When CuAu-type In₀.₅Ga₀.₅As(112) surface is calculated with r2SCAN (remark: on (112), C next to In, H to As), the barrier to splitting adsorbed CH4 in r2SCAN is 1.87 eV, the barrier to splitting gaseous CH4 in r2SCAN is 1.768 eV, the energy of CH4's fragments side by side in r2SCAN is 0.50 eV and the transition-state energy for splitting CH4 in r2SCAN is 1.77 eV.

When Ca₇Ge₃O₂(010) surface (#65) is calculated with RPBE (remark: on (010), N next to Ca and Ge, H to Ge), the energy of NH3's fragments side by side in RPBE is -0.35 eV.

When IrVO₅ (#15) is calculated with r2SCAN, the volume is 13.1 Å³ per atom.

We ran r2SCAN on CaAl2C2 (P-3m1) and found that its density is 3.02 g/cm³, its energy above competing phases is -87 meV/atom and its cohesive energy is 5.25 eV/atom.

When Sr₃ZrTi₂O₉ (#12) is calculated with HSE06, the energy of formation is -3.31 eV per atom.

We ran HSE06 on InSiS₃ (#1) and found that its computed band gap is 3.58 eV.

We ran r2SCAN on Pt₂GaSi₂ (#194) and found that its shear modulus is 52 GPa and its Young's modulus is 141 GPa.

When stibioclaudetite (SbAsO3) (P21/c) is calculated with r2SCAN+D4, the exfoliation energy is 21.0 meV/Å², the depth of a free layer's highest filled level below the vacuum's is 6.246 eV, the net moment of a free layer is 0 μB per nm², the computed excess of a free layer's least direct gap over its band gap is 0.12 eV and the computed excess of a free layer's band gap over the crystal's is 0.66 eV.

When Zn₅In₂S₈ (#5) is calculated with r2SCAN, the net moment is 0.00 μB per atom.

In experiments on BeTe (F-43m), the bulk modulus is 66.8 GPa (zinc blende (B3), powder, 300 K). We ran r2SCAN on B3 BeTe and found that its bulk modulus is 59 GPa.

We ran a hydrogen-like model (on r2SCAN+rVV10's band mass) on a hydrogen interstitial (Hᵢ) in Ag₂HgGeTe₃S (#8) (remark: a hydrogen-like estimate) and found that its defect's deepest level, from the nearer band edge is 0.01 eV and its defect's donor level, below the conduction-band bottom is 0.01 eV.

We ran band alignment in G0W0 (on r2SCAN's bands) on scheelite-type BaWO₄(001) surface and found that its electron affinity by G0W0 is 1.33 eV, its margin for making hydrogen at pH 7 by G0W0 is 2.69 eV, its margin for making oxygen at pH 7 by G0W0 is 3.38 eV and its limiting margin for splitting neutral water by G0W0 at the most stable face is 2.69 eV.